First-principles data

We ran r2SCAN meta-GGA on the (001) facet of LiSc$_{4}$O$_{5}$ (space group I4/m) (remark: on (001), nearest to Sc) and found that its r²SCAN barrier height E$_{b}$ for dissociative chemisorption of gaseous H$_{2}$ is 0.03 eV.
We ran GGA-PBEsol on LiPd$_{7}$As$_{2}$ (space group I4/mmm) and found that its compression modulus is 150 GPa.
We ran r2SCAN meta-GGA on Sr$_{3}$Au$_{4}$Ga$_{4}$ (space group Immm) and found that its atomic volume is 24 Å³/atom.
When hcp Tb (space group P63/mmc) (no spin) is calculated with r2SCAN+D4, the formation enthalpy is 0.0 eV atom⁻¹.
We ran r2SCAN+rVV10 on TlCr$_{3}$S$_{5}$ (space group C2/m) and found that its density is 5.10 g cm⁻³, its energy relative to competing phases is -11 meV per atom and its cohesive energy per atom is 4.21 eV atom⁻¹.
We ran HSE06 hybrid DFT on SrAu$_{2}$(SO$_{4}$)$_{4}$ (space group Fddd) and found that its atomic volume is 16 Å³/atom.
When LaMnSi (space group P4/nmm) is calculated with GGA-PBEsol, the compression modulus is 59 GPa.
We ran r2SCAN meta-GGA on Y$_{6}$BiO$_{12}$ (space group R$\bar{3}$) and found that its atomic volume is 14 Å³/atom.
We ran r2SCANh on Ge$_{23}$RuO$_{48}$ (space group C2) and found that its magnetization M is 0.0 μ_B/atom.
Experiment gives Cu2ZnGeS4 (I-4) a band gap of 2.11 eV (10 K, optical transmission) and a band gap of 1.85 eV (kesterite, direct). We ran HSE06 hybrid DFT on kesterite-type CZGeS and found that its theoretical E$_{g}$ (direct) is 1.91 eV and its theoretical E$_{g}$^SOC is 1.90 eV.
When V2O(AsO4) (space group C2/m) is calculated with r2SCAN meta-GGA, the atomic volume is 12 Å³/atom.
We ran r2SCAN meta-GGA on TmAgSi (space group P$\bar{6}$2m) and found that its atomic volume is 19 Å³/atom.